crystal  symmetry  measured  functional  bulk modulus [GPa]
orthorhombic GaOF  No. 62  -  r2SCAN  130
SrPd3P2  C2/m  -  r2SCAN  116
orthorhombic Hg8Cd23OsTe32  No. 16  -  r²SCAN+rVV10  43
tetragonal Ho5BTe4  No. 79  -  r2SCAN  62
tetragonal Fe11Rh5  No. 123  -  r2SCAN  205
TlZrTe2  P-3m1  -  r²SCAN+rVV10  42
tetragonal FePd2Pt2  No. 139  -  r2SCAN  210
La3CuSi2  Pnma  -  r²SCAN+rVV10  56
cubic nickel(II) orthosilicate  No. 227  bulk modulus = 223 GPa (powder X-ray diffraction under hydrostatic pressure)  r²SCAN+U+rVV10  230
tetragonal Cd4MnTe5  No. 82  -  r²SCAN+rVV10  43
hexagonal LaAl5  No. 191  -  r²SCAN+rVV10  78
Hg16Cd15TcO16Se16  P1  -  r2SCAN  53